How well do first-principles methods describe C8H20Cu2I2N4S4 (P-1)?

Volume
- calculated, PET-OMAD-S+D3(BJ) (machine-learned potential): 11.2 Å³/atom
- calculated, PET-OMat-S+D3(BJ) (machine-learned potential): 11.81 Å³/atom
- calculated, HSE06+D3: 12.45 Å³/atom
- calculated, r2SCAN+rVV10: 12.02 Å³/atom
- calculated, rVV10: 12.18 Å³/atom
- calculated, r2SCAN+D3(BJ): 12.06 Å³/atom
- experiment: 12.75 Å³/atom (296 K, diffraction)